First-principles data

With DFT (r2SCAN), we obtain for tetragonal Pd3Ni5 (space group P4/mmm) a mass per unit volume of 10.35 g/cm³, a decomposition energy ΔEd (compound minus competing phases) of 49 meV/atom, a cohesive energy per atom of 4.39 eV per atom and a D(EF) of 1.07 per eV per atom.

With DFT (r2SCAN), we obtain for a (20-1) slab of monoclinic HgCu2SiTe2Se2 (space group C2) a specific surface energy of 0.35 J/m².

With DFT (r2SCAN), we obtain for TiNbC2 (space group I41/amd) an orientationally averaged coefficient of linear thermal expansion αL at room temperature from fully quasiharmonic r²SCAN calculations of 6.1 ×10⁻⁶ K⁻¹ and a percentage of the positive CTE contribution offset by negative-Grüneisen modes at room temperature (r2SCAN) of 0.00 %.

With DFT (r2SCAN), we obtain for the (010) surface of Ti10O13 (space group C2/m) a specific surface energy of 1.02 J/m².

With a hybrid's calculation of manganese's light (HSE06 ΔSCF on r2SCAN+U's structure, scaled to measurement), we obtain for triclinic W2Ca2SrBa3O12 (space group P1) a photon energy of Mn(II) emission of 1.937 eV.

With r2SCAN+rVV10, we obtain for TeSe5 (space group C2) a net magnetic moment μ of 0.00 μ_B/atom.

With DFT (r2SCAN), we obtain for cubic IrO2 (space group Pa-3) a mass per unit volume of 12.78 g/cm³, a cohesive energy per atom of 5.14 eV per atom and a D(EF) of 0.48 per eV per atom. Experimentally, IrO2 (P42/mnm) has a density of 11.7 g/cm³. Experimentally, IrO2 (tetragonal, P42/mnm) has a cohesive energy of 4.6736 eV per atom (0 K).

Calculations on the (321) surface of β-Zr (space group Im-3m) with DFT (r2SCAN) (remark: perhaps lowered by a distortion) yield a specific surface energy of 1.51 J/m². Measurements on Zr (α (hcp), P63/mmc) find a mean surface energy of 1.9 J/m².

With DFT (r2SCAN), we obtain for the (010) surface of Sc6Zr2N (space group C2/c) (remark: on (010), next to Sc and Zr) a r2SCAN energy of H2 fragments coadsorbed on neighboring sites of -2.02 eV.

With hybrid DFT (HSE06), we obtain for rhombohedral ScTlS2 (space group R-3m) a calculated direct band gap of 2.61 eV and a mass per unit volume of 5.58 g/cm³.

Calculations on a (21-32) slab of hexagonal Al3Mn (space group P-6m2) with DFT (r2SCAN) yield a specific surface energy of 1.29 J/m².

Calculations on a (131) slab of orthorhombic HgBiCsTe3 (space group Cmcm) with r2SCAN+rVV10 (remark: perhaps lowered by a distortion) yield a specific surface energy of 0.33 J/m².

With r2SCAN+rVV10, we obtain for monoclinic CsNiS3C3N3 (space group P21/c) a max. atomic moment of 1.56 μ_B, a magnetisation μ0M of 0.00 T and an energy gain of the FM state over the most stable alternative spin configuration of -1 meV per magnetic atom.

Calculations on tetragonal ZrCa3O5 (space group I4/mcm) with G0W0 from r2SCAN yield a bandgap calculated with G0W0 of 4.59 eV.

Calculations on monoclinic Ga3Co7 (space group C2/m) (double counting: fixed, kelvin: 600) with r2SCAN+DMFT at 600 K with a fixed double counting, paramagnetic yield a DMFT-calculated electronic gap of the paramagnet of 0.0 eV.

With hybrid DFT (HSE06), we obtain for monoclinic Bi15YO24 (space group Pm) a calculated band-gap energy of 2.44 eV.

Calculations on a neutral missing Sb atom (V(Sb)) in orthorhombic RhLa3Sb (space group Pnma) (μ_Sb at the Sb-rich limit) with r2SCAN+rVV10 yield a formation energy E_f of 4.14 eV.

Calculations on tetragonal Ga3AuK (space group I4mm) with r2SCAN+rVV10 yield a formation energy from the elements of -0.24 eV per atom.

Calculations on trirutile CoSb2O6 with DFT (r2SCAN) yield a formation energy from the elements of -1.52 eV per atom.

Calculations on monoclinic BiY6S3 (space group P21/m) with DFT (r2SCAN) (remark: the magnetic order is undecided) yield a net magnetic moment μ of 0.11 μ_B/atom.

Calculations on a Ge-for-Se substitution (Ge(Se)) in triclinic AlInCu2SeS3 (space group P1) with the study of a defect (r2SCAN, against HSE06's band edges) yield a defect formation energy for a midgap Fermi level, minimized over the allowed atomic chemical potentials of 2.04 eV and a defect formation energy E_f (most stable site, EF at mid-gap, growth conditions favoring the defect) of 2.04 eV.

With DFT (r2SCAN), we obtain for tetragonal ZrScN2 (space group P4/mmm) a net magnetic moment μ of 0.00 μ_B/atom.

Calculations on L21 AlHfCo2 with DFT (r2SCAN) yield an elongation ratio of the Wulff shape of 1, a flatness of the Wulff polyhedron of 1, a mean specific surface energy of the Wulff polyhedron of 2.437 J/m², a formation energy E_f of 5 nm NPs of -0.287 eV per atom and a Wulff crystal sphericity of 0.94.

With DFT (r2SCAN), we obtain for TaNb2C3 (space group C2/m) a formation energy from the elements of -0.66 eV per atom.

With DFT (r2SCAN), we obtain for orthorhombic Ir2GdB2 (space group Fddd) a max. atomic moment of 7.10 μ_B, a magnetisation μ0M of 1.16 T, an absolute spin polarisation at the Fermi level of 23 % and an energy gain of the FM state over the most stable alternative spin configuration of 6 meV per magnetic atom.

Calculations on C14 Mg2Sr (space group P63/mmc) with DFT (r2SCAN) yield a net magnetic moment μ of 0.00 μ_B/atom.

Calculations on a (131) slab of monoclinic Hf6N5 (space group C2/m) with DFT (r2SCAN) yield a specific surface energy of 1.63 J/m².

With hybrid DFT (HSE06), we obtain for triclinic VLaN3 (space group P1) a calculated band-gap energy of 1.62 eV.

Calculations on rhombohedral Ca3P2O8 (space group R-3m) with r2SCAN+rVV10 yield a bulk modulus B of 119 GPa. Experiment gives it a bulk modulus of 100.2 GPa (powder, 300 K, synchrotron XRD in diamond-anvil cell to 40 GPa).

Calculations on the (0001) surface of TbCd3 (space group P63/mmc) with DFT (r2SCAN) yield a workfunction of 3.80 eV.

With hybrid DFT (HSE06), we obtain for SrAl2As2 (space group P63/mmc) a calculated direct band gap of 1.35 eV and a calculated energy gap including spin-orbit interaction of 0.66 eV.

Calculations on tetragonal Mo2Ba3O7 (space group I4/mmm) with hybrid DFT (HSE06) yield a max. atomic moment of 0.95 μ_B and a magnetisation μ0M of 0.00 T.